DFT results

According to HSE06, monoclinic Bi3 Ca1 O6 in C2/c has a calculated band gap of 2.03 eV. According to r2SCAN, Pd72PtSi23 in P1 has a volume of 14.6 Å³ per atom. According to band alignment in G0W0 (on r2SCAN's bands), the (010) surface of Ba4In6O13 in Iba2 (against: water) has a margin for making hydrogen at pH 7 by G0W0 of -0.27 eV, a margin for making oxygen at pH 7 by G0W0 of 1.18 eV and a limiting margin for splitting neutral water by G0W0 of -0.27 eV. At the HSE06 level, Ag2CdSnTe3S in P1 shows a calculated band gap of 0.92 eV. According to r2SCAN, VRh18Zn10B8 in P4/mbm has a calculated band gap of 0.00 eV. At the r2SCAN+D3 level, the (11-2) surface of BiTeSe4 in P2/m (remark: perhaps lowered by a distortion) shows a surface energy of 0.24 J/m². When P2Te2O9 (Cc) is measured, the band gap is 4.3 eV. According to HSE06, P2Te2O9 in Cc has a calculated least direct gap of 5.07 eV, a calculated band gap with spin-orbit coupling of 4.91 eV, a density of 4.40 g/cm³ and an energy above competing phases of -14 meV/atom. According to r2SCAN+rVV10, cubic Au1 La4 Te3 (310) in Pm$\bar{3}$m has a surface energy of 0.80 J/m². At the r2SCAN level, the (010) surface of Ba3ZnAl4 in Pmmn shows a surface energy of 0.52 J/m². According to r2SCAN, monoclinic Ga3 Pd1 Zr2 in Cm has a formation energy of -0.72 eV per atom. According to r2SCAN+rVV10, La2HfSe5 in Pnma has a net magnetic moment of 0.00 μB per atom. At the r2SCAN+rVV10 level, orthorhombic Sb3 Sc4 Te1 in Cmmm shows an elongation of the equilibrium shape of 1.05, a flatness of the equilibrium shape of 1, a mean surface energy of the equilibrium shape of 0.68 J/m², a formation energy of a 5 nm particle of -1.048 eV per atom and a sphericity of the equilibrium shape of 0.81. At the r2SCAN level, triclinic Mg4 N4 Ti1 in P$\bar{1}$ shows a net magnetic moment of 0.00 μB per atom. According to r2SCAN, cubic Ni3 Sn4 Th3 in I$\bar{4}$3d has a density of 9.92 g/cm³, an energy above competing phases of 21 meV/atom, a cohesive energy of 5.09 eV/atom and a states at Fermi level of 1.06 per eV per atom. At the r2SCAN+rVV10 level, orthorhombic Hf3 Sn1 (221) in Cmcm shows a work function of 4.11 eV. At the r2SCAN+rVV10 level, tetragonal Ag1 Cu1 Hg1 Sn1 Te4 in I$\bar{4}$ shows a volume of 31.5 Å³ per atom.